Q: What does r²SCAN+D3(BJ) give for silver(I) tricyanomethanide (Ima2, orthorhombic) (at 6 GPa)?
A: The calculated lowest direct bandgap is 3.218 eV.

Task: estimate the HSE06@PBE result for Ga2PbTe4 (Cccm, orthorhombic).
Answer: calculated lowest direct bandgap 1.382 eV

Experiment gives unstrained MgNa4Si2Se6 (C2) a band gap of 2.85 eV (UV-vis-NIR diffuse reflectance).
Task: estimate the HSE06 result for MgNa4Si2Se6 (C2, monoclinic) (uniaxially strained by -2% along [100]).
Answer: calculated lowest direct bandgap 3.782 eV, E(ε) − E(0) 1.966 meV per atom and applied uniaxial stress (σ > 0 for tension) -1.196 GPa

Q: What does HSE06 give for Cs2Cu2HfSe4 (C222)?
A: The calculated lowest direct bandgap is 3.109 eV.

Q: What does evGW0@r²SCAN give for wolframite-type scandium orthotantalate (P2/c, monoclinic) (uniaxially strained by -1.2% along [010])?
A: The calculated lowest direct bandgap is 6.436 eV.

As measured, MgTa2O6 (P42/mnm) has an optical gap of 4.28 eV (at an unstated temperature, from the absorption edge in transmission, on a single crystal).
Q: What does PBEsol give for MgTa2O6 (P42/mnm) (-1.5% biaxial strain in the (001) plane)?
A: The calculated lowest direct bandgap is 3.110 eV.

Q: What does PBEsol give for Cs2SH2Br4 (I4/mmm, tetragonal)?
A: The calculated lowest direct bandgap is 0.712 eV.

Q: What does HSE06+D3(BJ) give for GaAs5Se6Te3 (P3m1, trigonal)?
A: The calculated lowest direct bandgap is 0.778 eV.

Q: What does HISS give for W2MoSe2Te4 (P3m1)?
A: The calculated lowest direct bandgap is 0.595 eV.

When Kr (solid, Fm-3m) is measured, the band gap is 11.6 eV (single crystal).
Q: What does HSEsol give for krypton (P63/mmc, hexagonal)?
A: The calculated lowest direct bandgap is 8.600 eV and the mh* (harmonic average over directions) is 3.142 m₀.

Q: What does HSE06 give for ZrAgCu2LiSe4 (P-42m, tetragonal) (shear strain of +4.5% between the [001] and [100] directions)?
A: The calculated lowest direct bandgap is 2.669 eV, the E(ε) − E(0) is 2.352 meV per atom and the τ is 0.694 GPa.

Task: estimate the M06-SX result for BeCdZnSe3 (Imm2).
Answer: calculated lowest direct bandgap 2.677 eV